Task: estimate the HISS result for a (110) slab of tetragonal germanium phosphide (10.0 Å film).
Answer: theoretical energy gap 0.00 eV
When bulk GeP (C2/m) is measured, the band gap is 0.9 eV.

Q: What does SevenNet-0 (machine-learned potential) give for a neutral Al-on-Fe antisite (site 1 of 2) in UFe8Al4 (C2/m, monoclinic) (26-atom cell, from the pure elements)?
A: The E_form is -0.17 eV.

Q: What does HSE06 give for ordered Hf0.5Zr0.5Cu3 (R-3, rhombohedral)?
A: The D(E) averaged from about 0.2 eV below to about 0.2 eV above E_F is 0.545 states/eV per atom.

Q: What does Stillinger-Weber (force field) give for a (110) slab of zinc telluride (17.1 Å film)?
A: The E_surf is 0.72 J m⁻².
When it is measured, the surface energy is 0.56 J/m² ((110) face, fracture energy, fracture experiments).

Q: What does r²SCAN+SOC give for a (10-10) slab of Mg3Y3Pd2Au (P-62m, hexagonal) (19.3 Å film)?
A: The D(E) averaged from about 0.2 eV below to about 0.2 eV above E_F is 0.778 states/eV per atom.

Q: What does optB86b-vdW give for YMn2B2 (I4/mmm, tetragonal)?
A: The D(E) averaged from about 0.4 eV below to about 0.4 eV above E_F is 0.754 states/eV per atom, the spin polarization ratio near the Fermi energy is 11.92 % and the largest on-site spin moment is 1.560 Bohr magnetons.

Task: estimate the rev-vdW-DF2 result for a (11-20) slab of CsRhSe2 (P-3m1, trigonal) (5.8 Å film).
Answer: electron work function 3.26 eV

Q: What does SevenNet-l3i5 (machine-learned potential) give for a (11-20) slab of MnFe2Co (P-6m2, hexagonal) (4.9 Å film)?
A: The E_surf is 3.40 J m⁻².

Task: estimate the LDA result for a sheet of Ge2SeTe (Pmc21) (2 layers) (remark: doubtful).
Answer: electron affinity 3.90 eV

Q: What does BEEF-vdW give for MgSc2InN (P4/mmm, tetragonal)?
A: The D(E) averaged from about 0.4 eV below to about 0.4 eV above E_F is 0.265 states/eV per atom.

Q: What does PBEsol give for Ba3SrSb4H4 (P1, triclinic)?
A: The mean separation ⟨d⟩ between strontium and its 2 closest neighbors is 3.011 Å.

Task: estimate the r²SCAN+SOC result for Sn substituting for Mg (site 1 of 2) in ordered Ba2.5Sr0.5Mg2 (P4/mmm, tetragonal) (1 in 16) (remark: doubtful: it includes the strain energy of another functional's geometry).
Answer: substitutional energy -1.45 eV

Task: estimate the r2SCAN result for F substituting for O (site 1 of 24) in K4H4Se2Mo5O23 (C2) (1 in 46).
Answer: total spin magnetic moment of the cell 1.001 Bohr magnetons and largest on-site spin moment 0.804 Bohr magnetons

Q: What does PBEsol give for ScHfCoZn (P4mm, tetragonal)?
A: The elastic tensor component C12 is 84.58 GPa, the elastic tensor component C13 is 95.03 GPa, the elastic tensor component C33 is 155.9 GPa, the elastic tensor component C44 is 51.32 GPa, the largest on-site spin moment is 0.391 Bohr magnetons and the Voigt-Reuss-Hill Poisson ratio ν_VRH is 0.320.

Q: What does mBEEF give for a (11-20) slab of ScAl2 (P6/mmm, hexagonal) (6.7 Å film)?
A: The electron work function is 4.39 eV.

Task: estimate the WC result for La substituting for Ta in D022 tantalum trialuminide (1 in 9) (remark: doubtful: it includes the strain energy of another functional's geometry).
Answer: substitutional energy 1.77 eV